Computed values

Compound & Space group & Case & Functional & Remark & Theoretical energy gap [eV] & measured \\
\hline
Lu₃IrAu₂In₃ & #189 & spin polarisation off & r2SCAN & - & 0.00 & - \\
Pr₂Br₃Cl₃ & #174 & - & HSE06 & 4f levels left out & 4.87 & - \\
Cs4AsI & Pmc21 & - & r2SCAN+rVV10 & - & 0.27 & - \\
PaPd₂Sn & #225 & - & r2SCAN & - & 0.00 & - \\
tetragonal CaTiO₃ perovskite & - & - & HSE06 & - & 3.85 & CaTiO3 (Pnma): band gap 3.51 eV (powder, 295 K, UV-vis) \\
W₅CoC₆ & #189 & spin polarisation off & r2SCAN & - & 0.00 & - \\
LiYScCu2 & P42/mnm & no spin & r2SCAN & - & 0.00 & - \\
LiSn & #10 & - & PBE & - & 0.00 & band gap 0 eV (metallic, no gap) \\
Li₃CrO₄ & #31 & - & r2SCAN & - & 0.32 & - \\
Na₂Sr₂NI₃ & #166 & - & HSE06 & - & 2.58 & - \\
LiInP₂O₇ & #4 & - & HSE06 & - & 6.18 & - \\
Rb₂TlLuF₆ & #4 & - & HSE06 & - & 5.17 & - \\
Li₄TiS₄ & #63 & - & r2SCAN+rVV10 & - & 2.52 & - \\
BaSeF₆ & #166 & - & HSE06 & - & 5.44 & - \\
NaAgZn₂As₂ & #129 & spin polarisation off & r2SCAN & - & 0.20 & - \\
TiMnSb₄ & #97 & - & r2SCAN & - & 0.00 & - \\
Li₄GeO₃(O₂) & #12 & - & HSE06 & - & 4.35 & - \\
CrCl & #13 & - & r2SCAN+U & - & 1.23 & - \\
Bi₂HgSe₄ & #36 & - & r2SCAN+rVV10 & - & 1.07 & - \\
Eu4MnS5 & I4/m & - & PBE & - & 0.00 & - \\
Co₄Be₃P & #123 & - & r2SCAN & - & 0.00 & - \\
K₂NaAuO₂ & #72 & - & r2SCAN & - & 2.55 & - \\
Bi₂O₃ & #227 & - & HSE06 & - & 3.80 & Bi2O3 (α, monoclinic, P21/c): band gap 2.8 eV \\
Ba2TiO3(TeO3) & R3m & - & r2SCANh & - & 3.44 & - \\